Computed values

GGA-PBEsol run on BaSnNb2O6 (P4/mmm) finished: crystal density = 6.714 g/cm3, average nearest-neighbor distance ⟨dNN⟩ = 2.187 angstrom, unit-cell edge length a = 4.055 angstrom, c lattice constant = 8.092 angstrom, average distance from the Nb site to its 6 nearest neighbors = 2.026 angstrom
PET-OMAD-S (machine-learned potential) run on Al7As3Sb4 (Cm) finished: GH = 30.95 GPa, Hill Young's modulus EH = 78.40 GPa, Voigt-Reuss-Hill Poisson ratio ν_VRH = 0.267, calculated Vickers hardness (empirical relation) = 4.673 GPa, polycrystalline longitudinal elastic wave velocity vl = 4.891 km/s, transverse sound velocity vt of the polycrystalline aggregate = 2.758 km/s
GGA-PBE run on CuCd2GaS4 (I-42m), -2.4% biaxial strain in the (100) plane (remark: without LO-TO splitting) finished: top zone-centre optical mode = 316 1/cm
GGA-PBE run on hexagonal close-packed iridium, -1% biaxial strain in the (0001) plane finished: volume = 14 Å³ per atom; vs expt.: unstrained Ir (Fm-3m): volume 14.15 Å³/atom (diffraction)
GGA-PBE run on Ga2HfZrP4F2 (Imm2), at 2 GPa finished: calculated band gap = 0.0 eV
r²SCAN run on HfSiO4 (Fmmm), -2.4% uniaxial strain along [010], other dimensions held finished: calculated band gap = 4.8 eV; vs expt.: unstrained HfSiO4 (amorphous): band gap 6.0 eV
EAM (force field) run on Ni (Im-3m) finished: volume = 11 Å³ per atom; vs expt.: Ni (Fm-3m): volume 10.94 Å³/atom (293 K, diffraction)
AM05 run on lanthanum lutetium oxide (P3m1) finished: calculated minimum vertical band gap = 4.555 eV; vs expt.: LaLuO3 (Pnma): optical gap 5.6 eV (at an unstated temperature, on a single crystal)
GGA-PBEsol run on HfZr2GeO8 (Amm2) finished: conduction-band effective mass = 0.60 m_0
GGA-PBEsol run on HfW2S3Se3, nanosheet finished: average nearest-neighbor distance ⟨dNN⟩ = 2.458 angstrom, vertical distance between the top and bottom atoms = 3.507 angstrom, unit-cell edge length a = 3.309 angstrom, cell length b = 17.28 angstrom, average distance from the Hf site to its 6 nearest neighbors = 2.573 angstrom
LDA run on inverse perovskite strontium lithium hydride finished: GH = 54.65 GPa, Hill Young's modulus EH = 120.7 GPa, C11 = 126.2 GPa, C12 = 13.22 GPa, C44 = 53.46 GPa
GGA-PBEsol run on HfWTi2O8 (Pmmm) finished: unit-cell edge length a = 3.013 angstrom, cell length b = 6.587 angstrom, c lattice constant = 6.718 angstrom, crystal density = 7.299 g/cm3, average nearest-neighbor distance ⟨dNN⟩ = 1.977 angstrom
LDA run on Pb2HfO4 (I4/mmm), at 4 GPa finished: calculated band gap = 1.7 eV
PBE+D3 run on SiSe2 (Ibam) finished: volume = 28 Å³ per atom; vs expt.: volume 28.25 Å³/atom (diffraction)
GGA-PBE run on MnZnOTe (P3m1), +1% biaxial strain in the (0001) plane finished: strain along the (0001) plane normal = -0.852 %
PET-MAD-S 1.6 (machine-learned potential) run on In4NP3 (R3m) finished: formation enthalpy = -0.2 eV/atom
MEAM (force field) run on nickel monoaluminide (R-3m), -0.8% uniaxial strain along [1-100] finished: volume = 13 Å³ per atom; vs expt.: unstrained NiAl (Pm-3m): volume 11.96 Å³/atom (diffraction)
SCAN run on ordered Cd0.8Hg0.2Te (Cm) (remark: doubtful: it includes the strain energy of another functional's geometry) finished: formation enthalpy = -0.4 eV/atom
rigid-ion Morse (force field) run on ZnSiO3 (R32) finished: GH = 73.58 GPa, Hill Young's modulus EH = 198.6 GPa, C11 = 344.7 GPa, C12 = 187.5 GPa, C13 = 110.3 GPa, C33 = 473.0 GPa
PBE+D3(BJ) run on ordered MoS1.75Se0.25 (P3m1), at 3 GPa finished: conduction-band effective mass = 0.57 m_0
r²SCAN run on Cs2CuInI6 (Fm-3m), at 4 GPa finished: volume = 35 Å³ per atom
PET-OMat-S (machine-learned potential) run on ordered Na0.5Li0.5FeF3 (Amm2) (remark: doubtful: it relaxed to a cell whose proportions differ from the given one's by over 8%) finished: volume = 12 Å³ per atom
GGA-PBEsol run on C15 MgZn2 (Fd-3m) finished: DOS within ~0.2 eV of EF = 0.235 states/eV per atom, melting temperature Tm = 829.5 K; vs expt.: MgZn2 (P63/mmc): melting point 863 K
PET-OMAD-S (machine-learned potential) run on PtInAl (F-43m) finished: GH = 27.68 GPa, Hill Young's modulus EH = 76.77 GPa, C11 = 150.2 GPa, C12 = 94.29 GPa, C44 = 27.51 GPa, Voigt-Reuss-Hill Poisson ratio ν_VRH = 0.387